Calculated properties

Y₂C₂S (C2/m) / r2SCAN+rVV10, for the best-conducting or the mean polarisation / energy of the lowest plasmon for the best-conducting or the mean polarisation 3.06 eV
TiSrGeO₅ (Cc) / r2SCAN meta-GGA / volume 12.8 Å³/atom; vs experimental value: TiSrGeO5 (P21/c): volume 12.75 Å³/atom (diffraction)
SnIrSe (P21/c) / HSE06 hybrid DFT / calculated least direct gap 1.37 eV
ThNI (P4/nmm) / r2SCAN+D4 / mean electron mass 0.85 m_e